an independent-particle absorption spectrum (r2SCAN, shifted to HSE06's gap) gives MgSiF6 (R-3) (gap: HSE06, wavelength: 157, thickness: 500) a calculated absorption onset relative to the band gap of 0.55 eV, a 157 nm refractive index of 1.42 and a refractive-index anisotropy at 157 nm of 0.001.

diffusion Monte Carlo on cohesion (with LDA's fixed nodes, against r2SCAN) predicts that Sc₄C₃ (I-43d, no. 220) has a DMC correction to the cohesive energy of -0.18 eV atom⁻¹.

r²SCAN predicts that AlNbO₃ (P-6m2, no. 187) has an E_form of -2.93 eV atom⁻¹.

r²SCAN gives the (11-20) surface of Nb2Fe (P-3m1) a workfunction of 4.37 eV.

r²SCAN gives K₂AgSb (Cmcm, no. 63) a net magnetization of 0.00 Bohr magnetons per atom.

r2SCAN+rVV10 gives CoRh2Te6 (C2/m) a volume per atom of 23.4 Å³ per atom.

r²SCAN predicts that HfMo₂Mn (P3m1, no. 156) has a maximum local magnetic moment of 3.04 μ_B, a volume magnetization μ_0M of 0.00 T, an absolute DOS spin polarization at E_F of 0.00 % and an energy of the lowest non-ferromagnetic order relative to the ferromagnetic state of -112 meV per magnetic atom.

Measurements on CdCr2Se4 (Fd-3m) find a Curie-Weiss temperature of 210 K (spinel) and a spin stiffness of 33.5 meV Å² (from 0.35 to 5 K, from the magnons' heat capacity, on a polycrystal). r2SCAN+rVV10 fit to orders predicts that spinel CdCr₂Se₄ (Fd-3m, no. 227) has a width of the magnon spectrum from mapping the energies of magnetic orders onto a spin model of 78 meV, a θ_CW (fit to energies of magnetic configurations) of 297 K, a mean-field Curie temperature from energy mapping of 297 K and a magnon stiffness by total-energy mapping analysis of 70 meV Å².